DFT results

orthorhombic Ag₂CdSiS₂Se₂ (space group Fmm2) / PBEsol+SOC / calculated smallest direct gap: 0.577 eV
GeSn5C2 (space group Pmm2) / r2SCAN meta-GGA / volume: 23 Å³/atom
normal spinel MgAl₂O₄, -1% uniaxial strain parallel to [110] / r2SCAN meta-GGA / energy relative to the unstrained cell: 0.855 meV/atom / uniaxial stress, positive in tension: -2.918 GPa
orthorhombic BaSrPb₂O₆ (space group Imm2) / HSE06 hybrid DFT / calculated band gap: 0.9 eV
purple plague (AuAl2) (space group Fm-3m) / HSE06 hybrid DFT / volume: 18 Å³/atom; vs expt.: volume = 18.00 Å³/atom (diffraction)
rhombohedral Pb₃SnSe₂Te₂ (space group R3m) / PET-MAD-S 1.6 (machine-learned potential) / shear modulus (Hill average): 20.52 GPa / Young's modulus (Hill average): 52.72 GPa / elastic constant C11: 68.87 GPa / elastic constant C12: 23.35 GPa / elastic constant C13: 32.50 GPa / elastic constant C33: 53.75 GPa
rhombohedral LuHBr (space group R-3m) / rVV10 / lowest optical phonon at the zone centre (negative if imaginary): 54.77 cm⁻¹
rhombohedral PtNiGe₂Si₂ (space group R-3m), +1.2% uniaxial strain parallel to [0001] / HISS / calculated band gap: 0.0 eV
SrZnInAl2 (space group Imm2) / N12 / formation energy: -0.2 eV/atom
TlSnCl3 (space group R-3) / rVV10 (remark: without LO-TO splitting) / highest zone-center phonon frequency: 224 cm-1
orthorhombic ScTi₃N₄ (space group Cmmm) / PBEsol+DMFT / largest lasting moment of a d shell in the paramagnet: 0.093 μB / largest instantaneous moment of a d shell: 1.422 μB / mass enhancement of the quasiparticles: 1.163
monoclinic Cd₃FeCu₂O₆ (space group C2/m) / r2SCAN meta-GGA / net magnetic moment: 0.3 μB/atom
AuAl6Si2 (space group P-62m) / MACE-MPA-0 (machine-learned potential) / shear modulus (Hill average): 17.24 GPa / Young's modulus (Hill average): 48.63 GPa / elastic constant C11: 120.6 GPa / elastic constant C12: 83.56 GPa / elastic constant C13: 73.39 GPa / elastic constant C33: 114.9 GPa
In3BN2P2 (space group P-4m2) / r2SCAN meta-GGA / volume: 17 Å³/atom
MgCd3B8 (space group P6/mmm) / vdW-DF-cx (remark: doubtful: it includes the strain energy of another functional's geometry) / formation energy: 0.3 eV/atom
tetragonal Cs₂Mg₂PAs (space group P4mm) / DSH / calculated smallest direct gap: 2.278 eV